Simulation summary

LDA run on HfSiTi (P4/nmm, #129), under uniaxial strain of +2.4% in the [110] direction, other dimensions fixed finished: mean density of states in a window of roughly ±0.2 eV centred on E_F = 0.803 states/eV per atom, strain energy per atom = 7.146 meV per atom, uniaxial stress σ (positive in tension) = 6.074 GPa
HSE run on ReO3-type O3W, (111) in-plane biaxial strain of +2.4% finished: cell parameter a = 3.809 Å, calculated density = 6.976 g/cm³, average nearest-neighbour interatomic distance = 1.905 Å, distance from tungsten to the closest atom in its first coordination shell = 1.905 Å, maximum first-shell W–neighbour separation r_max = 1.905 Å, relative change in the (111) interplanar spacing = -2.754 % [measured: unstrained O3W (P21/c): density 7.16 g/cm³ (specific gravity); unstrained O3W (Pm-3m): a = 3.772 Å (powder)]
MACE-MPA-0 (machine-learned potential) run on Na2SbScSe4 (P2/m, #10) finished: lowest Γ-point phonon frequency excluding acoustic modes (imaginary reported as negative) = 61.31 1/cm
r²SCAN run on CoCr2O6Sn (R3, #146) (remark: doubtful) finished: electron effective mass = 9.33 m0
OFR2 run on beta-BMo, +1% (010) biaxial strain, out-of-plane dimension fixed finished: mean density of states in a window of roughly ±0.2 eV centred on E_F = 0.452 states/eV per atom, mean Fermi velocity ⟨v_F⟩ = 5.712 10⁵ m/s, strain energy per atom = 4.520 meV per atom, average in-plane stress (tensile positive) = 7.069 GPa
PET-OMat-S (machine-learned potential) run on Au6MgPd (I4/mmm, #139) finished: compression modulus = 124 GPa
B3PW91 run on Li2O2Pd (Immm, #71) finished: calculated energy gap = 3.39 eV
r²SCAN+D3(BJ) run on TiSe (Pm-3m) finished: cell volume per atom = 16.0 Å3/atom [measured: TiSe (P63/mmc): volume 17.06 Å³/atom (diffraction)]
r²SCAN+rVV10 run on ordered SnS1.5Te0.5 (P3m1, #156) finished: calculated density = 5.047 g/cm³, average nearest-neighbour interatomic distance = 2.650 Å, cell parameter a = 3.762 Å, length of lattice vector c = 12.38 Å, average distance from the Sn site to its first coordination shell = 2.604 Å
r²SCAN+D3(BJ) run on 2H-S2Ta, +3% [1-100] uniaxial strain finished: mean density of states in a window of roughly ±0.2 eV centred on E_F = 0.778 states/eV per atom, strain energy per atom = 9.881 meV per atom, uniaxial stress σ (positive in tension) = 5.526 GPa
GGA-PBEsol run on Au2GaHgZn (P3m1, #156) finished: mean density of states in a window of roughly ±0.2 eV centred on E_F = 0.279 states/eV per atom
HSE run on ordered In0.6Al0.4As0.6Sb0.4 (R3m, #160), (10-10) in-plane biaxial strain of +3% finished: strain energy per atom = 17.27 meV per atom, average in-plane stress (tensile positive) = 3.116 GPa